tetragonal TaNi3 in I4/mmm, fixed TaPd3 cell / WC / electronic density of states near the Fermi level (within about 0.2 eV): 0.486 states/eV per atom / average Fermi velocity: 3.661 10⁵ m/s / highest spin moment of any atom: 0.000 Bohr magnetons
tetragonal HfZr2Ti2N5 in I4/mmm, (110) biaxial strain, ε = +2.4% / revPBE / electronic density of states near the Fermi level (within about 0.2 eV): 0.420 states/eV per atom
Nb2Ge in P-3m1 / DFT (LDA) / electronic density of states near the Fermi level (within about 0.2 eV): 0.570 states/eV per atom / average Fermi velocity: 5.145 10⁵ m/s
VMo2CrN4 in P-6m2, +5.4% shear strain between [11-20] and [0001] / DFT (PBE) / electronic density of states near the Fermi level (within about 0.2 eV): 0.473 states/eV per atom
HfTi3Si4 in Pmmm, at 5 GPa / DFT (PBEsol) / electronic density of states near the Fermi level (within about 0.2 eV): 0.488 states/eV per atom
trigonal RhPt2Al in P3m1, P = 10 GPa / DFT (PBE) / electronic density of states near the Fermi level (within about 0.2 eV): 0.767 states/eV per atom / average Fermi velocity: 4.473 10⁵ m/s
orthorhombic BaCaNb2O6 in Pmmm, fixed BaCaTi2O6 cell / DFT (PBE) / electronic density of states near the Fermi level (within about 0.2 eV): 0.221 states/eV per atom
tetragonal VTiCoSi2 in I-4m2, fixed ZrTiCoSi2 cell / DFT (PBE) / electronic density of states near the Fermi level (within about 0.2 eV): 1.093 states/eV per atom / spin polarization near EF: 65.77 % / highest spin moment of any atom: 1.919 Bohr magnetons
orthorhombic SrCu2O3 in Cmmm, (010) biaxial strain, ε∥ = -3.6%, ε⊥ = 0 / DFT (PBEsol) / electronic density of states near the Fermi level (within about 0.2 eV): 0.314 states/eV per atom / strain energy Es: 29.94 meV atom⁻¹ / mean biaxial stress (tension positive): -10.33 GPa
orthorhombic Pb2FeTaO6 in Pmm2, (010) biaxial strain, ε∥ = +2%, ε⊥ = 0 / DFT (PBE) (remark: not the ground state) / electronic density of states near the Fermi level (within about 0.2 eV): 0.165 states/eV per atom / spin polarization near EF: -49.01 % / highest spin moment of any atom: 3.714 Bohr magnetons / strain energy Es: 6.542 meV atom⁻¹ / mean biaxial stress (tension positive): 4.272 GPa [experimental value: unstrained Pb2FeTaO6 (alloy, R3m): ordered moment = 3.08 μB (for Fe, 10 K, neutron powder diffraction)]
rhombohedral Si3C in R3m / DFT (PBEsol) / electronic density of states near the Fermi level (within about 0.2 eV): 0.230 states/eV per atom / average Fermi velocity: 8.258 10⁵ m/s
B2 CoAl, P = 5 GPa / DFT (PBE) / electronic density of states near the Fermi level (within about 0.2 eV): 0.377 states/eV per atom
α′-Ag3In, (111) biaxial strain, ε∥ = +1.6%, ε⊥ = 0 / PBE+D3(BJ) (remark: doubtful) / electronic density of states near the Fermi level (within about 0.2 eV): 0.309 states/eV per atom
orthorhombic InPtZn in Imma / DFT (PBEsol) / electronic density of states near the Fermi level (within about 0.2 eV): 0.327 states/eV per atom
AlBNP in P3m1 / rVV10 / electronic density of states near the Fermi level (within about 0.2 eV): 0.216 states/eV per atom
trigonal SnSTe in P3m1 / r2SCAN+rVV10 / electronic density of states near the Fermi level (within about 0.2 eV): 0.280 states/eV per atom
rhombohedral Ta4NbC5 in R-3m, uniaxial [0001] strain of -3% / AM05 / electronic density of states near the Fermi level (within about 0.2 eV): 0.342 states/eV per atom / strain energy Es: 14.75 meV atom⁻¹ / tension-positive uniaxial stress: -14.40 GPa
NiSe in F-43m / DFT (r2SCAN) / electronic density of states near the Fermi level (within about 0.2 eV): 0.969 states/eV per atom / average Fermi velocity: 5.500 10⁵ m/s
body-centered cubic Sn / DFT (PBEsol) / electronic density of states near the Fermi level (within about 0.2 eV): 0.572 states/eV per atom / average Fermi velocity: 14.97 10⁵ m/s / energy relative to the P63/mmc phase: -18.83 meV atom⁻¹
triclinic AuO2F6 in P-1, uniaxial [100] strain of -3%, laterally clamped / r2SCAN+D3(BJ) (remark: doubtful: the average over energy may be far from the value at the Fermi level itself, and can even change the other way) / electronic density of states near the Fermi level (within about 0.2 eV): 0.671 states/eV per atom
ZrSnSe4, free-standing 2D crystal, fixed TiSnSe4 cell / PBE+SOC / electronic density of states near the Fermi level (within about 0.2 eV): 0.207 states/eV per atom
Al2Ru in P-3m1 / DFT (PBE) / electronic density of states near the Fermi level (within about 0.2 eV): 0.614 states/eV per atom / average Fermi velocity: 5.071 10⁵ m/s
tetragonal RuPt2Ni in P4/mmm / DFT (PBE) / electronic density of states near the Fermi level (within about 0.2 eV): 1.640 states/eV per atom
monoclinic Pd3NiGe2Si2 in Pm / DFT (LDA) / electronic density of states near the Fermi level (within about 0.2 eV): 0.321 states/eV per atom